First-principles data

compound	symmetry	system	experiment	theory	remark	result
CuSnSb	P3m1	-	-	DFT-PBEsol	-	bulk modulus 39 GPa
InGaSe3	P21/m	sheet, 2 layers	-	DFT (LDA)	-	electron affinity 5.09 eV
Mn2Ta2O7	C2/m	(110) face, 10.5 Å film	-	DFT (r2SCAN)	not the ground state	largest spin moment on one atom 4.272 μB
Sr5PbTe6	P-31m	-	-	N12	-	mean electron mass 0.79 electron masses
BaGeAs2	I-42d	-	-	PET-MAD-S 1.6 (machine-learned potential)	without LO-TO splitting	top optical phonon 267 cm⁻¹
Pb2AuI7	P-1	-	-	DFT (r2SCAN)	-	lattice constant a 4.642 Å; lattice constant b 7.678 Å; lattice constant c 12.46 Å; density 6.075 g/cm³; mean distance to the nearest neighbour 2.927 Å; shortest distance between two atoms 2.655 Å
Ta2Fe3Co	-	(10-10) film, about 12 Å thick (on the ordered crystal's own axes)	-	DFT-PBEsol	-	net moment 0.63 μB per atom
Mn2Cr3AlSe8	R-3m	-	-	DFT-PBEsol	-	energy of formation -0.50 eV per atom
Ba2AgO6I	R-3	neutral Ag antisite on the I site, 40-atom cell	-	r2SCAN+D3(BJ)-ATM	doubtful	net spin moment of the cell 2 μB; largest spin moment on one atom 0.191 μB
LiGaPb2O6	P-31m	-	-	MACE-MPA-0 (machine-learned potential)	-	lowest optical phonon at the zone centre (negative if imaginary) 38.75 cm⁻¹
Pd5AuAl6	P2/m	-	-	hybrid DFT (HSE06)	-	density of states within about 0.4 eV of the Fermi level 0.242 states/eV per atom
Li2BaCaP2	P-3m1	(11-20) face, 4.4 Å film	-	sX-LDA	-	ionization potential 3.33 eV
Li8N2Te	I4_1md	As substituting for Te, 1 in 4	-	optPBE-vdW	doubtful: the moment doesn't fit the electron count, so bands are partly filled on this k-mesh	net spin moment of the cell 0.665 μB; largest spin moment on one atom 0.055 μB
Rh3Te8	R-3	-	-	hybrid DFT (HSE06)	-	density of states within about 0.4 eV of the Fermi level 0.265 states/eV per atom
Hf3Ti2N5	I4/mmm	(001) face, 11.0 Å film	-	mBEEF	-	work function 2.21 eV
V2Al3	P4132	(001) surface, 10.0 Å film	-	HSEsol	-	computed band gap 0.00 eV
Cr2Fe	Fmmm	(010) face, 9.7 Å film	-	DFT (r2SCAN)	doubtful	distance between the film's outermost nuclei 7.979 Å
SrPtAu11	P-1	Ni substituting for Au (next to 11 Au, 1 Pt and 1 Sr), 1 in 22	-	DFT-PBEsol	-	density of states within about 0.4 eV of the Fermi level 0.404 states/eV per atom
YNbIr2Sb2	Pmn2_1	(110) face, 8.0 Å film	-	hybrid DFT (HSE06)	-	electron affinity 3.52 eV
BaCaSb	P4/nmm	neutral Ba-on-Ca antisite, 24-atom cell	-	DFT (r2SCAN)	-	mean outward shift of the defect site's first shell of neighbours 0.076 Å; largest shift of a host atom 0.174 Å
Pb2TiNbO6	Fm-3m	Bi substituting for Pb, 1 in 8	-	hybrid DFT (HSE06)	-	substitution energy 2.64 eV
W4Co8Ni3Pt	I4/mmm	-	-	DFT-PBEsol	-	volume 11.6 Å³ per atom
Mo3PtSeS3Te4	R3m	-	-	hybrid DFT (HSE06)	doubtful: it includes the strain energy of another functional's geometry	energy of mixing from Mo3PtS4Te4 and Mo3PtSe4Te4 in the R3m structure 10.91 meV/atom
zeta-V2O5	C2/m	neutral H interstitial, 42-atom cell	undoped V2O5 (Pmmn): optical gap 2.31 eV (powder, diffuse reflectance)	DD-RSH-CAM	doubtful	computed widest gap near the Fermi level 3.785 eV